First-principles data

crystal  symmetry  case  method  remark  result  experiment
ScAlCO  P63mc  -  Boltzmann equation in r²SCAN  -  off-diagonal share of the lattice thermal conductivity at 300 K from r2SCAN Boltzmann transport 0.60 %; κ_L,max/κ_L,min at 300 K (r2SCAN, BTE) 1.17; smallest principal value of the lattice thermal conductivity tensor at 300 K from the Boltzmann transport equation with r²SCAN 23.79 W m-1 K-1; r2SCAN Boltzmann-equation mean phonon linewidth relative to frequency at 300 K 0.93 %; orientation-averaged phonon thermal conductivity at 300 K from r²SCAN Boltzmann transport calculations 26.41 W m-1 K-1; average lattice thermal conductivity at 300 K for a grain size of 20 nm (r2SCAN) 8.65 W m-1 K-1  -
β-ZrPt  -  -  r²SCAN  -  bulk modulus B_0 178 GPa  -
tetragonal In2AlBi3  I-4m2, #119  temperature: 300, mass of: Bi, mass: 121.8  Boltzmann equation in r²SCAN+rVV10, with Bi's mass set to 121.8  without scattering by electrons; metallic, and in good metals electrons carry most of the heat; the lattice part leaves out scattering by electrons, so may be too high  orientation-averaged phonon thermal conductivity at 300 K from the Boltzmann transport equation using r²SCAN and a modified mass for one element 4.17 W m-1 K-1; r2SCAN Boltzmann-transport lattice thermal conductivity κ_l along the best-conducting direction at 300 K after mass substitution on one element 4.73 W m-1 K-1; κ_lat along the lowest-conductivity axis (T = 300 K, BTE, r²SCAN, mass of one atomic species changed) 3.03 W m-1 K-1; lattice thermal conductivity anisotropy κ_max/κ_min at 300 K with one element's mass changed (BTE, r2SCAN) 1.56; r2SCAN BTE isotope-pure κ_ph at T = 300 K, averaged over directions, with one element assigned a different mass 4.17 W m-1 K-1; κ_ph,a (300 K, r2SCAN BTE, modified mass for one atomic species) 4.73 W m-1 K-1  -
triclinic AgBiP2S6  P-1, #2  -  r²SCAN+rVV10  -  volume per atom 21.9 Å^3/atom  volume 21.67 Å³/atom (293 K, diffraction)